DFT results

HSE06 predicts that MgHg<sub>2</sub>Be<sub>2</sub>Te<sub>5</sub> (No. 44) has a crystal density of 6.098 g/cm3, a mean NN distance of 2.647 angstrom, a lattice parameter along the a axis of 4.301 angstrom, a cell parameter along the b axis of 4.316 angstrom, a length of lattice vector c of 31.73 angstrom and an average distance from the Be site to its 4 nearest neighbors of 2.519 angstrom.
r²SCAN predicts that Cu2Bi (P63/mmc) has a crystal density of 10.48 g/cm3, a mean NN distance of 2.737 angstrom, a lattice parameter along the a axis of 4.727 angstrom, a length of lattice vector c of 5.504 angstrom and an average distance from the Bi site to its 11 nearest neighbors of 2.912 angstrom.
HSE06 gives MgHF (No. 109) a crystal density of 2.311 g/cm3, a mean NN distance of 1.962 angstrom, a lattice parameter along the a axis of 6.488 angstrom and a length of lattice vector c of 6.052 angstrom.
r²SCAN gives InAl<sub>2</sub>C (No. 166) a crystal density of 4.691 g/cm3, a mean NN distance of 2.234 angstrom, a lattice parameter along the a axis of 3.175 angstrom, a length of lattice vector c of 22.00 angstrom and an average distance from the In site to its 2 nearest neighbors of 2.651 angstrom.
Experiment gives SiC (P63mc) a density of 3.21 g/cm³ (6H) and a = 3.08, c = 15.1 Å (6H, 300 K). r²SCAN gives 6H-SiC (initial symmetry P63mc, configuration 2) a crystal density of 3.225 g/cm3, a mean NN distance of 1.885 angstrom, a lattice parameter along the a axis of 3.078 angstrom, a length of lattice vector c of 15.10 angstrom and a d<sub>min</sub>(Si–any atom) of 1.884 angstrom.
PBEsol predicts that BaTiSe3 (P4mm) has a crystal density of 5.614 g/cm3, a mean NN distance of 2.653 angstrom, a lattice parameter along the a axis of 4.981 angstrom, a length of lattice vector c of 5.031 angstrom and an average first-shell bond length around the Se site of 2.477 angstrom.
r²SCAN predicts that BaCa<sub>2</sub>Cu<sub>2</sub>In<sub>2</sub> (No. 166) has a crystal density of 4.637 g/cm3, a mean NN distance of 2.966 angstrom, a lattice parameter along the a axis of 4.672 angstrom, a length of lattice vector c of 32.64 angstrom and an average distance from the In site to its 3 nearest neighbors of 2.697 angstrom.
In the lab, AlRh (Pm-3m) shows a density of 8.1 g/cm³ (X-ray). r²SCAN predicts that AlRh (No. 12) has a crystal density of 7.256 g/cm3, a mean NN distance of 2.491 angstrom, a lattice parameter along the a axis of 12.26 angstrom, a cell parameter along the b axis of 4.053 angstrom, a length of lattice vector c of 7.005 angstrom and a cell angle beta (conventional cell) of 121.3 degrees.
r2SCAN+rVV10 predicts that ordered MoS<sub>0.5</sub>Se<sub>1.5</sub> (No. 31) has a crystal density of 6.192 g/cm3, a mean NN distance of 2.480 angstrom, a lattice parameter along the a axis of 3.261 angstrom, a cell parameter along the b axis of 5.918 angstrom, a length of lattice vector c of 12.81 angstrom and an average distance from the Mo site to its 6 nearest neighbors of 2.535 angstrom.
In the lab, Nb2C (P-3m1) shows a density of 7.85 g/cm³ (Mo2C type, x-ray) and a = 3.128, c = 4.974 Å (Mo2C type, pseudohexagonal). r²SCAN predicts that Nb<sub>2</sub>C (No. 164) has a crystal density of 7.761 g/cm3, a mean NN distance of 2.197 angstrom, a lattice parameter along the a axis of 3.133 angstrom, a length of lattice vector c of 4.981 angstrom and an average distance from the Nb site to its 3 nearest neighbors of 2.197 angstrom.
r²SCAN predicts that Ba3SiF2 (Immm) has a crystal density of 4.670 g/cm3, a mean NN distance of 2.933 angstrom, a lattice parameter along the a axis of 4.358 angstrom, a cell parameter along the b axis of 6.341 angstrom and an average distance from the F site to its 6 nearest neighbors of 3.001 angstrom.
r²SCAN predicts that In<sub>8</sub>Bi<sub>2</sub>AsP<sub>3</sub> (No. 6) has a crystal density of 7.090 g/cm3, a mean NN distance of 2.808 angstrom, a lattice parameter along the a axis of 6.979 angstrom, a cell parameter along the b axis of 3.994 angstrom, a length of lattice vector c of 12.84 angstrom and a cell angle beta (conventional cell) of 100.3 degrees.
HSE06 predicts that Rb<sub>2</sub>NaCrI<sub>6</sub> (No. 164) has a crystal density of 3.761 g/cm3, a mean NN distance of 3.010 angstrom, a lattice parameter along the a axis of 8.172 angstrom, a length of lattice vector c of 7.691 angstrom and an average distance from the Na site to its 6 nearest neighbors of 3.172 angstrom.
r²SCAN predicts that In<sub>4</sub>BPAs<sub>4</sub> (No. 44) has a crystal density of 5.428 g/cm3, a mean NN distance of 2.406 angstrom, a lattice parameter along the a axis of 4.070 angstrom, a cell parameter along the b axis of 20.71 angstrom, a length of lattice vector c of 5.812 angstrom and an average distance from the B site to its 4 nearest neighbors of 2.195 angstrom.
r²SCAN gives BaPdC<sub>2</sub>O<sub>6</sub> (No. 166) a crystal density of 4.665 g/cm3, a mean NN distance of 1.543 angstrom, a lattice parameter along the a axis of 5.044 angstrom, a length of lattice vector c of 17.63 angstrom and an average distance from the Pd site to its 6 nearest neighbors of 2.183 angstrom.
r²SCAN predicts that Cs<sub>2</sub>MgGe (No. 63) has a crystal density of 3.517 g/cm3, a mean NN distance of 3.279 angstrom, a lattice parameter along the a axis of 11.82 angstrom, a cell parameter along the b axis of 8.622 angstrom, a length of lattice vector c of 6.720 angstrom and an average distance from the Ge site to its 2 nearest neighbors of 2.602 angstrom.
r²SCAN predicts that Cd<sub>4</sub>HgSTe<sub>4</sub> (No. 8) has a crystal density of 5.979 g/cm3, a mean NN distance of 2.729 angstrom, a lattice parameter along the a axis of 15.07 angstrom, a cell parameter along the b axis of 4.553 angstrom, a length of lattice vector c of 11.12 angstrom and a cell angle beta (conventional cell) of 119.8 degrees.
PBEsol predicts that Sn<sub>2</sub>BiAsSe<sub>2</sub>S<sub>3</sub> (No. 8) has a crystal density of 5.667 g/cm3, a mean NN distance of 2.582 angstrom, a lattice parameter along the a axis of 12.57 angstrom, a cell parameter along the b axis of 5.682 angstrom, a length of lattice vector c of 8.928 angstrom and a cell angle beta (conventional cell) of 134.5 degrees.
r2SCAN+D3(BJ) predicts that Zr<sub>3</sub>Ti<sub>2</sub>S<sub>7</sub>Se<sub>3</sub> (No. 156) has a crystal density of 4.167 g/cm3, a mean NN distance of 2.542 angstrom, a lattice parameter along the a axis of 3.609 angstrom, a length of lattice vector c of 29.35 angstrom and an average distance from the Ti site to its 6 nearest neighbors of 2.491 angstrom.
Measurements on CaC2 (C2/c) find a density of 2.17 g/cm³ (II, X-ray density) and a = 6.6, b = 4.19, c = 7.31 Å (83 K, on the paper's own axes). PBEsol gives CaC<sub>2</sub>-II (No. 15) a crystal density of 2.283 g/cm3, a mean NN distance of 1.685 angstrom, a lattice parameter along the a axis of 6.521 angstrom, a cell parameter along the b axis of 4.081 angstrom, a length of lattice vector c of 7.291 angstrom and a cell angle beta (conventional cell) of 106.0 degrees.
r²SCAN gives TiF<sub>3</sub>Cl (No. 221) a crystal density of 3.728 g/cm3, a mean NN distance of 2.149 angstrom, a lattice parameter along the a axis of 3.968 angstrom and an average distance from the Ti site to its 6 nearest neighbors of 1.984 angstrom.
r²SCAN gives TaAg<sub>2</sub> (No. 71) a crystal density of 12.87 g/cm3, a mean NN distance of 2.760 angstrom, a lattice parameter along the a axis of 2.760 angstrom, a cell parameter along the b axis of 4.378 angstrom, a length of lattice vector c of 8.473 angstrom and an average distance from the Ag site to its 12 nearest neighbors of 2.896 angstrom.
r²SCAN gives Ga<sub>2</sub>Al<sub>2</sub>As<sub>3</sub>Sb (No. 160) a crystal density of 4.590 g/cm3, a mean NN distance of 2.478 angstrom, a lattice parameter along the a axis of 4.102 angstrom, a length of lattice vector c of 40.21 angstrom and an average distance from the As site to its 4 nearest neighbors of 2.486 angstrom.
In the lab, Cu3SbS4 (famatinite, I-42m) shows a density of 4.687 g/cm³ (299 K, X-ray density). r²SCAN predicts that Cu<sub>3</sub>SbS<sub>4</sub> (No. 38) (atomic ordering with Imm2 symmetry) (remark: doubtful: a label or description may not fit the structure that was computed) has a crystal density of 4.908 g/cm3 and a mean NN distance of 2.300 angstrom.
PBEsol gives Ru<sub>4</sub>PtRh<sub>3</sub>Co<sub>6</sub> (No. 6) a crystal density of 11.96 g/cm3, a mean NN distance of 2.532 angstrom, a lattice parameter along the a axis of 4.548 angstrom, a cell parameter along the b axis of 2.627 angstrom, a length of lattice vector c of 14.74 angstrom and a cell angle beta (conventional cell) of 95.88 degrees.
HSE06 predicts that AuAsSe<sub>4</sub> (No. 15) has a crystal density of 5.671 g/cm3, a mean NN distance of 2.374 angstrom, a lattice parameter along the a axis of 9.254 angstrom, a cell parameter along the b axis of 8.041 angstrom, a length of lattice vector c of 9.407 angstrom and a cell angle beta (conventional cell) of 100.4 degrees.
HSE06 predicts that BaZrF<sub>6</sub> (No. 225) ((110) plane strained biaxially by -1.5%) has a crystal density of 2.953 g/cm3, a mean NN distance of 2.075 angstrom, a d<sub>min</sub>(Ba–first shell) of 2.534 angstrom, a maximum first-shell bond length around barium of 2.595 angstrom and a lattice strain perpendicular to the (110) planes of 1.512 %.
r²SCAN predicts that Ta<sub>2</sub>TiVO<sub>8</sub> (No. 65) has a crystal density of 7.280 g/cm3, a mean NN distance of 1.985 angstrom, a lattice parameter along the a axis of 6.573 angstrom, a cell parameter along the b axis of 6.698 angstrom, a length of lattice vector c of 6.099 angstrom and an average distance from the Ta site to its 6 nearest neighbors of 1.993 angstrom.
r²SCAN predicts that Ti<sub>5</sub>Ge<sub>3</sub>C (No. 193) has a crystal density of 5.997 g/cm3, a mean NN distance of 2.428 angstrom, a lattice parameter along the a axis of 7.536 angstrom, a length of lattice vector c of 5.284 angstrom and an average distance from the C site to its 6 nearest neighbors of 2.158 angstrom.
HSE06 gives Mg<sub>2</sub>GeTe<sub>4</sub> (No. 121) a crystal density of 4.254 g/cm3, a mean NN distance of 2.649 angstrom, a lattice parameter along the a axis of 6.602 angstrom, a length of lattice vector c of 11.31 angstrom and an average distance from the Ge site to its 4 nearest neighbors of 2.588 angstrom.
r²SCAN gives RhIn (C2/m) (remark: doubtful: two programs disagree under PBEsol) a crystal density of 10.62 g/cm3.
r²SCAN gives Si4NbC3N2 (R-3m) a crystal density of 4.964 g/cm3, a mean NN distance of 1.963 angstrom, a lattice parameter along the a axis of 2.883 angstrom, a length of lattice vector c of 37.56 angstrom and an average distance from the Si site to its 6 nearest neighbors of 2.032 angstrom.